Simulation summary

Within DFT (r2SCAN), Au1 Ca1 Li1 Zr1 (F-43m, #216) is found to have a volume of 21.4 Å³/atom.
Measurements on unstrained PdSe2 (Pbca) find a volume of 21.20 Å³/atom (diffraction). 1T-PdSe2 (P-3m1) (-2% uniaxial strain along [0001]) was studied in MACE-MPA-0 (machine-learned potential), where its volume equals 20.2 Å³/atom.
Within DFT (r2SCAN), Hf2CoPdGe2 (P3m1) is found to have a volume of 16.4 Å³/atom.
As measured, unstrained LiO (P63/mmc) has a volume of 8.37 Å³/atom (diffraction). lithium peroxide (P4_2/mnm, #136) (uniaxial [100] strain of -1.6%) was studied in BLYP, where its volume equals 10.2 Å³/atom.
S1 Se2 Sn3 Te3 (P3m1, #156) was studied in r2SCAN+rVV10 (remark: doubtful: it relaxed to a cell whose proportions differ from the given one's by over 8%), where its volume equals 28.8 Å³/atom.
Experimentally, unstrained Au2 Nb3 (I4/mmm) has a volume of 17.34 Å³/atom (diffraction). Within DFT (PBEsol), Au2 Nb3 (I4/mmm, #139) (-1.2% biaxial strain parallel to (001)) is found to have a volume of 17.1 Å³/atom.
Within DFT (r2SCAN), Ta7WN8 (P-3m1) is found to have a volume of 10.6 Å³/atom.
As2 Cd1 Sn2 (R-3m, #166) was studied in BEEF-vdW, where its volume equals 26.5 Å³/atom.
Ag5 Al4 In2 Li1 Se12 (I-4, #82) was studied in r2SCAN+D3(BJ), where its volume equals 25.1 Å³/atom.
Al2 Ga1 N3 (P3m1, #156) was studied in DFT (r2SCAN), where its volume equals 10.7 Å³/atom.
Al3 In1 N3 Sb1 (P3m1, #156) was studied in DFT (PBEsol), where its volume equals 15.5 Å³/atom.
C1 Si5 Sn2 (P-42m, #111) was studied in DFT (r2SCAN), where its volume equals 20.2 Å³/atom.
Ca1 Li2 O1 Te1 (P4/mmm, #123) was studied in SevenNet-l3i5 (machine-learned potential), where its volume equals 17.9 Å³/atom.
B2Sc3N5 (R3m) was studied in optPBE-vdW, where its volume equals 11.3 Å³/atom.
Within rev-vdW-DF2, As6 Hf4 Pb1 Sn1 (I-42m, #121) is found to have a volume of 21.0 Å³/atom.
Within HSE12s, Mg1 N1 Y3 (Pmmm, #47) is found to have a volume of 23.7 Å³/atom.
BaRhSiO6 (P312) was studied in DFT (PBEsol) (remark: doubtful), where its volume equals 13.5 Å³/atom.
Within MS-PBEl, Heusler FeCo2Ge (Fm-3m, #225) (uniaxial [110] strain of -1.2%) is found to have a volume of 11.5 Å³/atom.
In experiments on Ga2S3 (Cc), the volume is 21.34 Å³/atom (294 K, diffraction). Within DFT (r2SCAN), α′-gallium(III) sulfide (Cc, #9) is found to have a volume of 22.0 Å³/atom.
CaAgInSi2 (I-4m2) was studied in mBEEF, where its volume equals 20.9 Å³/atom.
C3 Nb1 Si1 W1 (P3m1, #156) (+0.8% biaxial strain parallel to (10-10)) was studied in DFT (r2SCAN), where its volume equals 12.5 Å³/atom.
Ir1 Ni1 W6 (Pm-3, #200) was studied in hybrid DFT (HSE06), where its volume equals 15.0 Å³/atom.
Within DFT (PBEsol), Ba2 O6 Pt1 Zr1 (Fm-3m, #225) is found to have a volume of 13.6 Å³/atom.
As1 Cd1 N1 Th1 (R-3m, #166) (uniaxial [11-20] strain of -1.5%) was studied in SevenNet-0+D3(BJ) (machine-learned potential), where its volume equals 20.4 Å³/atom.